Calculated properties

When a sheet of TaAsBr (space group R3m) (3 layers) is calculated with DFT (PBEsol), the calculated band gap E_g is 0.0 eV.

We ran PBE+D3(BJ) on a 2D form of monoclinic indium monoselenide (space group #12) (thickness 1 layer) and found that its calculated band gap E_g is 1.7 eV. Experimentally, InSe (rhombohedral gamma, R3m) has a band gap of 1.34 eV (few layers, 12 nm, photoluminescence).

We ran PBEsol+D3 on monoclinic ordered Ga0.75Al0.25P0.5As0.5 (010) (space group #8) (film 9.9 angstroms in thickness) and found that its calculated band gap E_g is 0.9 eV.

We ran PBE0 on CdMg3STe3 (space group Pmm2) and found that its calculated band gap E_g is 2.9 eV.

We ran HSE06@PBE on the (100) surface of rutile SnO2 (space group P42/mnm) (4.8 Å film) and found that its calculated band gap E_g is 3.3 eV. When bulk SnO2 (P42/mnm) is measured, the band gap is 3.6 eV (bulk).

When rhombohedral InO3Sc (space group #148) is calculated with DFT (r2SCAN), the calculated band gap E_g is 3.9 eV.

We ran DFT (PBEsol) on Sr4Zr3SnO12 (space group P4/m) and found that its calculated band gap E_g is 3.6 eV.

When the (110) surface of hafnon (hafnium orthosilicate) (film 4.7 angstroms in thickness) is calculated with HSE06@PBE, the calculated band gap E_g is 5.7 eV. In experiments on bulk HfSiO4 (amorphous), the band gap is 6.0 eV.

When orthorhombic ordered InTe0.5S0.5 (space group #31) is calculated with DFT (PBEsol), the calculated band gap E_g is 1.1 eV.

We ran HSE06@PBE on the (10-10) surface of quartz (silicon dioxide) (space group #152) (film 15.9 angstroms in thickness) and found that its calculated band gap E_g is 4.4 eV. In experiments on bulk SiO2 (quartz, P3121), the band gap is 9.0 eV (approximate).

When orthorhombic Ga2S2Se (100) (space group #44) (film 5.6 angstroms in thickness) is calculated with DFT (LDA), the calculated band gap E_g is 1.5 eV.

We ran DFT (PBE) on monoclinic ordered MoS0.5Se1.5 (space group #10) and found that its calculated band gap E_g is 0.7 eV.

We ran r2SCAN+rVV10 on a sheet of PtSnMoSe6 (space group R3) (1 layer) and found that its calculated band gap E_g is 0.4 eV.

When rhombohedral antimony triselenide is calculated with r2SCAN+D3(BJ), the calculated band gap E_g is 0.1 eV. Experimentally, Sb2Se3 (orthorhombic, Pnma) has a band gap of 1.2 eV.

We ran PBE+D3(BJ) on the (010) surface of MgCdZn2O4 (space group Cm) (8.3 Å film) and found that its calculated band gap E_g is 1.4 eV.

When orthorhombic Nb2W (001) (space group #69) (film 6.9 angstroms in thickness) is calculated with DFT (PBEsol), the calculated band gap E_g is 0.0 eV.

When hexagonal Ag3In (space group #187) is calculated with revPBE, the calculated band gap E_g is 0.0 eV.

We ran DFT (PBEsol) on monoclinic ordered CsAl0.5Ga0.5S2 (space group #5) and found that its calculated band gap E_g is 3.1 eV.

When the (11-20) surface of YCuTe2 (space group P3m1) (8.6 Å film) is calculated with GLLB-SC, the calculated band gap E_g is 2.2 eV. Experiment gives bulk YCuTe2 (low-temperature trigonal, P-3m1) a band gap of 0.6 eV (ceramic).

We ran DFT (PBEsol) on hexagonal C2HfSi (11-20) (space group #186) (film 5.0 angstroms in thickness) and found that its calculated band gap E_g is 0.0 eV.

When hexagonal CCaFKO3 (11-20) (space group #187) (film 12.9 angstroms in thickness) is calculated with DFT (r2SCAN), the calculated band gap E_g is 4.6 eV.

We ran PBE0@PBE on a 2D form of ordered In0.5Ga0.5Se and found that its calculated band gap E_g is 3.3 eV.

When rhombohedral ordered Na0.5Li0.5TaO3 (space group #146) is calculated with PBE0@PBE, the calculated band gap E_g is 7.2 eV.

We ran PBE0 on orthorhombic Y2O3 (yttria) (space group #60) and found that its calculated band gap E_g is 6.7 eV. Experiment gives Y2O3 (Ia-3) a band gap of 5.5 eV.

When the (10-10) surface of hexagonal TiO (titanium monoxide) (space group #189) (film 7.1 angstroms in thickness) is calculated with DFT (r2SCAN), the calculated band gap E_g is 0.0 eV.

We ran DFT (r2SCAN) on PdNi2Si6 (space group Fmmm) and found that its calculated band gap E_g is 0.0 eV.

When monoclinic ordered Cs0.5Na1.5O (100) (space group #12) (film 6.7 angstroms in thickness) is calculated with DFT (PBEsol), the calculated band gap E_g is 1.0 eV.

We ran DFT (PBEsol) on monoclinic ordered Al0.75Ga0.25P (010) (space group #8) (film 9.6 angstroms in thickness) and found that its calculated band gap E_g is 1.7 eV.

We ran DFT (LDA) on tetragonal PbSe5Sn4 (110) (space group #139) (film 12.0 angstroms in thickness) and found that its calculated band gap E_g is 0.4 eV.

We ran DFT (r2SCAN) on chalcopyrite copper indium telluride (110) (film 8.9 angstroms in thickness) and found that its calculated band gap E_g is 0.9 eV. Experiment gives bulk CuInTe2 (chalcopyrite, I-42d) a band gap of 0.95 eV (298 K).

When B2 potassium chloride (110) (space group #221) (film 13.6 angstroms in thickness) is calculated with HSE06@PBE, the calculated band gap E_g is 5.5 eV. As measured, bulk KCl (phase not stated) has a band gap of 8.7 eV (crystal band edge).

When orthorhombic C3Hf2Zr (001) (space group #71) (film 14.9 angstroms in thickness) is calculated with DFT (PBE), the calculated band gap E_g is 0.0 eV.